Q: What does PET-OMAD-S (machine-learned potential) give for BiIn₂LiSeS in Imm2, #44?
A: The compression modulus is 33 GPa.

Q: What does PET-MAD-S 1.6 (machine-learned potential) give for Rb₂TeBr₃ClI₂ in Cm, #8?
A: The compression modulus is 11 GPa.

Q: What does DFT (PBEsol) give for CaScCu2Ge2 in P-3m1?
A: The compression modulus is 79 GPa.

Q: What does DFT (PBEsol) give for CuWTa₂ in P4/mmm, #123?
A: The compression modulus is 224 GPa.

Q: What does DFT (PBEsol) give for SnInBaH in P3m1, #156?
A: The compression modulus is 38 GPa.

Q: What does DFT (PBEsol) give for Zn₅Au in P6̄2m, #189?
A: The compression modulus is 113 GPa.

Q: What does PET-OMat-S (machine-learned potential) give for Cu₃Mg₂P in P6₃/mmc, #194?
A: The compression modulus is 95 GPa.

Q: What does r2SCAN meta-GGA give for Al₄Co₂Ru₃Nb in P4mm, #99?
A: The compression modulus is 207 GPa.

Task: estimate the MACE-MPA-0 (machine-learned potential) result for GaTaO4 in Pbcn.
Answer: compression modulus 217 GPa

Q: What does r2SCAN meta-GGA give for Zn₄Au₄ScYSr₂ in C2/m, #12?
A: The compression modulus is 67 GPa.

Q: What does PET-OMAD-S (machine-learned potential) give for Al₂Ru₄Sc₅Lu in I4/mmm, #139?
A: The compression modulus is 113 GPa.

Q: What does DFT (PBEsol) give for Y3GeTe2 in P-3m1?
A: The compression modulus is 66 GPa.

Q: What does SevenNet-l3i5 (machine-learned potential) give for TaNb3Co4P4 in Pm?
A: The compression modulus is 235 GPa.

Q: What does DFT (PBEsol) give for NaMgCuF6 in P312?
A: The compression modulus is 42 GPa.

Q: What does DFT (PBEsol) give for CdZr3 in Fmmm?
A: The compression modulus is 102 GPa.

Task: estimate the PET-OMAD-S (machine-learned potential) result for ZnAl₂Ba₁₂ in I4/m, #87.
Answer: compression modulus 9 GPa

Task: estimate the HSE06 hybrid DFT result for ScYK₂Te₈ in P422, #89.
Answer: compression modulus 30 GPa

Q: What does PET-MAD-S 1.6 (machine-learned potential) give for YNa₂KBr₆ in R3, #146?
A: The compression modulus is 16 GPa.

Task: estimate the PET-OMat-S (machine-learned potential) result for Ti6Ni2N in C2/m.
Answer: compression modulus 141 GPa

Task: estimate the SevenNet-0 (machine-learned potential) result for CuBaS₂ in P4/mmm, #123.
Answer: compression modulus 50 GPa

Task: estimate the PET-OMat-S (machine-learned potential) result for CoNi2Cu in P4/mmm.
Answer: compression modulus 181 GPa

Q: What does MACE-MPA-0 (machine-learned potential) give for SrAs₂Se₃S in P1, #1?
A: The compression modulus is 18 GPa.

Q: What does DFT (PBEsol) give for InCuNi₂ in I4/mmm, #139?
A: The compression modulus is 165 GPa.

When GaF3 (R-3c) is measured, the bulk modulus is 28 GPa (powder, angle-dispersive X-ray diffraction up to 10 GPa).
Task: estimate the PET-MAD-S 1.6 (machine-learned potential) result for GaF₃ in R3̄m, #166.
Answer: compression modulus 128 GPa